{"formula": "trigonal NbSiC₂", "sg": "P3m1", "case": "+1.5% strain applied along the [1-100] axis", "xc": "r²SCAN", "N(E) within ~0.2 eV of E_F [states/eV per atom]": 0.190}
{"formula": "Heusler LiAg₂In", "sg": "Fm-3m", "expt.": "volume 17.72 Å³/atom (diffraction)", "xc": "r²SCAN", "average volume per atom [Å^3/atom]": 17.7}
{"formula": "orthorhombic Ti₂NbMo₃", "sg": "Cmmm", "case": "ε_biax = +2.4% in the (001) plane", "xc": "GGA-PBE", "calculated energy band gap [eV]": 0.00}
{"formula": "Cu2InAlS4", "sg": "I-4", "case": "+2% biaxial strain in the (001) plane, other dimensions held", "xc": "PBE+D3(BJ)", "calculated minimum direct band gap [eV]": 0.844}
{"formula": "orthorhombic Ta₂O₅", "sg": "Pmmn", "expt.": "Ta2O5 (phase not stated): band gap 4.2 eV (300 K)", "xc": "HSE06@PBE", "calculated energy band gap [eV]": 4.09}
{"formula": "tetragonal PbSnTe₂", "sg": "P4/mmm", "case": "-0.75% strain applied along the [100] axis", "expt.": "unstrained Pb0.5Sn0.5Te (alloy, cubic rocksalt, Fm-3m): highest zone-centre phonon 29.04 cm⁻¹ (5 K, inelastic neutron scattering)", "xc": "vdW-DF", "remark": "without LO-TO splitting", "top zone-centre optical mode [1/cm]": 62}
{"formula": "GeP", "case": "2D sheet, +2.4% in-plane biaxial strain", "xc": "PET-OMat-S (machine-learned potential)", "ΔE vs. the undeformed cell [meV per atom]": 9.587, "average in-plane stress (tensile positive) [N/m]": 1.922}
{"formula": "HFeSe2", "sg": "Pnnm", "case": "+1% biaxial strain in the (001) plane", "xc": "GGA-PBE", "largest local spin magnetic moment μ_spin [Bohr magnetons]": 0.867, "ΔE vs. the undeformed cell [meV per atom]": 1.737, "average in-plane stress (tensile positive) [GPa]": 1.704}